DFT results

Within r²SCAN, Cd substituting for Ag in Ag2NiGaF8 [No. 65] (1/4 substitution) is found to have a unit cell dimension a of 7.148 Å, a cell parameter along the b axis of 7.325 Å, a unit cell dimension c of 6.167 Å, a mean distance between the dopant and its 6 nearest neighbours of 2.265 Å and a volume change per atom of -0.362 %.
Within HSE06+D3(BJ), NbV2S6 [No. 8] (remark: doubtful) is found to have a calculated bandgap energy of 0.23 eV.
Cd5S4Se [No. 82] was studied in r²SCAN, where its average electron effective mass equals 0.14 m₀.
Hg3Zn2Se5 [Cm] was studied in GGA-PBEsol, where its calculated electronic gap between occupied and empty levels equals 0.000 eV.
Within LDA, Ba2Rh [No. 136] (remark: doubtful: it includes the strain energy of another functional's geometry) is found to have a heat of formation of -0.06 eV atom⁻¹.
Within GGA-PBEsol, Ca4Ru4B3C [No. 107] is found to have a heat of formation of -0.21 eV atom⁻¹.
LaAuIn [No. 62] was studied in r²SCAN, where its cell volume per atom equals 25.6 A^3/atom. When LaAuIn (P-62m) is measured, the volume is 24.79 Å³/atom (diffraction).
Within GGA-PBEsol, YSc2Pd4In [R-3m] is found to have a DOS near EF (about ±0.4 eV) of 0.591 states/eV per atom.
Within optB88-vdW, Ti substituting for Sn (site 2 of 2) in NbMoSn2S8 [No. 25] (1/4 substitution) is found to have a DOS near EF (about ±0.4 eV) of 0.518 states/eV per atom.
Cs2TlAs [No. 38] was studied in HSE12, where its calculated smallest direct gap equals 0.853 eV.
Within GGA-PBEsol, Sc2TiZn3 (101) [No. 123] (12.3 Å thin film) is found to have a DOS near EF (about ±0.2 eV) of 1.114 states/eV per atom.
LaAuS2 (010) [No. 12] (4.6 Å thin film) was studied in HSE03, where its calculated bandgap energy equals 3.07 eV.
Ba2MnAs2O8 [No. 2] was studied in PBEsol+DMFT, where its max. long-lived d moment (PM state) equals 4.847 Bohr magnetons and its largest instantaneous d-shell moment m_inst equals 4.862 Bohr magnetons.
Within GGA-PBEsol, Ag3AsO4 [No. 218] is found to have a DOS near EF (about ±0.4 eV) of 0.313 states/eV per atom.
Within GGA-PBEsol, a neutral Cr antisite on the Sn site in CrSnO4 [No. 119] (30-atom cell, chemical potentials of the pure elements) is found to have a defect formation energy of -0.74 eV.
A neutral vacancy on the Bi sublattice in a sheet of BiRhBr6 (32-atom cell, chemical potentials of the pure elements) was studied in GGA-PBEsol, where its defect formation energy equals 4.65 eV.
Te substituting for As (next to 2 Hf, 4 Pd and 1 Ti) in Hf2TiPd4As4 [Pm] (1 in 16) was studied in GGA-PBEsol, where its substitutional energy equals 0.41 eV.
Ta5Mo4Ni (110) [No. 123] (6.8 Å thin film) was studied in GGA-PBEsol, where its surface formation energy equals 2.92 J/m2.
A neutral Y self-interstitial in Y3ZrO [No. 221] (40-atom cell, chemical potentials of the pure elements) was studied in r²SCAN, where its defect formation energy equals 3.89 eV.
Nb8Pd [No. 69] was studied in r²SCAN, where its cell volume per atom equals 17.6 A^3/atom.
Ni4Al (001) [No. 74] (5.9 Å thin film) was studied in r²SCAN, where its average nearest-neighbor distance equals 2.362 Å, its extent of the slab's atomic coordinates along the surface normal equals 4.615 Å and its closest atom–atom distance equals 2.308 Å.
The (001) surface of CdO [Fm-3m] (11.8 Å film) was studied in LDA, where its calculated bandgap energy equals 0.00 eV. In experiments on bulk CdO (rocksalt, Fm-3m), the band gap is 0.84 eV (300 K, indirect).
IrPt3Ni3 [No. 148] was studied in LDA (remark: doubtful: it includes the strain energy of another functional's geometry), where its heat of formation equals 0.03 eV atom⁻¹.
Ta3WMn2 [No. 123] was studied in MACE-MPA-0 (machine-learned potential), where its elastic constant C44 equals 88.55 GPa, its Poisson's ratio (Voigt–Reuss–Hill average) equals 0.333, its longitudinal wave velocity of the polycrystalline aggregate equals 5.278 km s⁻¹, its aggregate shear-wave velocity VS equals 2.644 km s⁻¹ and its Debye temperature derived from elastic moduli equals 355.0 K.
A neutral interstitial C atom in BaSr2Mg [No. 12] (32-atom cell, chemical potentials of the pure elements) was studied in r²SCAN+SOC (remark: doubtful: it includes the strain energy of another functional's geometry), where its defect formation energy equals 1.26 eV.
Within HSE, the (110) surface of NiO2F [C2221] (11.9 Å film) (remark: doubtful) is found to have a valence band maximum below the vacuum level of 6.08 eV.
Within HSE, Pb substituting for Al in orthorhombic YAlO3 (1/8 substitution) is found to have a calculated largest energy gap near the Fermi level of 2.851 eV, a calculated electronic gap between occupied and empty levels of 1.287 eV, a net magnetic moment of the simulation cell (spin only) of 1 Bohr magnetons and a largest single-site spin moment (m_max) of 0.331 Bohr magnetons.
RuIrO4 (110) [No. 109] (8.9 Å thin film) was studied in MACE-MPA-0 (machine-learned potential), where its surface formation energy equals 1.62 J/m2.
Within r²SCAN+D4, Cl substituting for F (2-fold site) in NaAgTl2F6 [No. 146] (1/18 substitution) is found to have a calculated largest energy gap near the Fermi level of 2.210 eV and a calculated electronic gap between occupied and empty levels of 2.210 eV.
Within GGA-PBEsol, ZrIrCu [No. 63] is found to have a heat of formation of -0.57 eV atom⁻¹.
Within HSE, the (10-10) surface of MgLaIr2Ge2 [P-3m1] (3.7 Å film) is found to have a DOS near EF (about ±0.2 eV) of 0.362 states/eV per atom.
Within PBEsol+DMFT, TaFe [No. 221] is found to have a max. long-lived d moment (PM state) of 0.833 Bohr magnetons, a largest instantaneous d-shell moment m_inst of 1.837 Bohr magnetons and a quasi-particle mass in units of the bare band mass of 2.247.